NaAgPdSe₂ (C2/m, #12)
functional: r2SCAN+rVV10
bulk modulus: 35 GPa

SbAs₂Se₆ (C2/c, #15)
functional: r2SCAN+rVV10
bulk modulus: 29 GPa

La₃Pd₇Ge₄ (C2/m, #12)
functional: DFT-r2SCAN
bulk modulus: 108 GPa

Ga₄V₂O₉ (C2/m, #12)
functional: r2SCAN+U
bulk modulus: 180 GPa

Cu2SiTe2S (Cmc21)
functional: DFT-r2SCAN
bulk modulus: 65 GPa

Pd4Cu (I4/m)
functional: DFT-r2SCAN
bulk modulus: 180 GPa

ordered AcTe₀.₅Se₀.₅ (R3̄m, #166)
functional: r2SCAN+rVV10
bulk modulus: 62 GPa

BaIn₂Al₂ (I4/mmm, #139)
functional: DFT-r2SCAN
bulk modulus: 48 GPa

Hf₃AlN (Cmcm, #63)
functional: r2SCAN+rVV10
bulk modulus: 166 GPa
experiment: Hf3AlN (phase not stated): bulk modulus 149 GPa (ceramic)

LiP (P2₁/c, #14)
functional: DFT-r2SCAN
bulk modulus: 43 GPa

Ba₂AsI (R3̄m, #166)
functional: r2SCAN+rVV10
bulk modulus: 28 GPa

Pd₂Se (Pnma, #62)
functional: DFT-r2SCAN
bulk modulus: 110 GPa

TlBi25O39 (P1)
functional: r2SCAN+rVV10
bulk modulus: 59 GPa

Sc₅SiTe₄ (I4/m, #87)
functional: r2SCAN+rVV10
bulk modulus: 66 GPa

Nb₄CN₃ (Pm3̄m, #221)
functional: DFT-r2SCAN
bulk modulus: 322 GPa

MgPtO₃ (R3c, #161)
functional: DFT-r2SCAN
bulk modulus: 201 GPa

PrBi3Se6 (P21/m)
functional: r2SCAN+rVV10
bulk modulus: 40 GPa

Bi₂MgMnO₆ (P2₁/c, #14)
functional: r2SCAN+U
bulk modulus: 111 GPa

rock-salt SrSe (Fm3̄m, #225)
functional: r2SCAN+rVV10
bulk modulus: 47 GPa
experiment: bulk modulus 45.2 GPa (powder)

Mg₂Hg (Pnma, #62)
functional: DFT-PBEsol
bulk modulus: 50 GPa

Sc₃MoN₄ (I4̄3m, #217)
functional: DFT-r2SCAN
bulk modulus: 237 GPa

Gd₃SbO₃ (C2/m, #12)
functional: DFT-r2SCAN
bulk modulus: 101 GPa

Ti2VPd (P4/mmm)
functional: DFT-r2SCAN
bulk modulus: 140 GPa

Ti3Nb (Fm-3m)
functional: DFT-PBEsol
bulk modulus: 129 GPa

Mg₅(PO₄)₃F (P6₃/m, #176)
functional: DFT-r2SCAN
bulk modulus: 114 GPa

LiGaTeS (Pna21)
functional: r2SCAN+rVV10
bulk modulus: 39 GPa

BaZrTeO₆ (P3̄1c, #163)
functional: DFT-r2SCAN
bulk modulus: 89 GPa

rhombohedral Sb₂Te₃ (R3̄m, #166)
functional: r2SCAN+D4
bulk modulus: 28 GPa
experiment: bulk modulus 40 GPa (equation of state with B' = 4.0)

YMn₄Ga₄Al₄ (I4/mmm, #139)
functional: DFT-r2SCAN
bulk modulus: 86 GPa

Nb3Ni2Si (Fd-3m)
functional: DFT-r2SCAN
bulk modulus: 199 GPa

ordered Zr₀.₇₅Ti₀.₂₅N (R3̄m, #166)
functional: DFT-r2SCAN
bulk modulus: 266 GPa

Zn₃BeTe₄ (P4̄3m, #215)
functional: r2SCAN+rVV10
bulk modulus: 54 GPa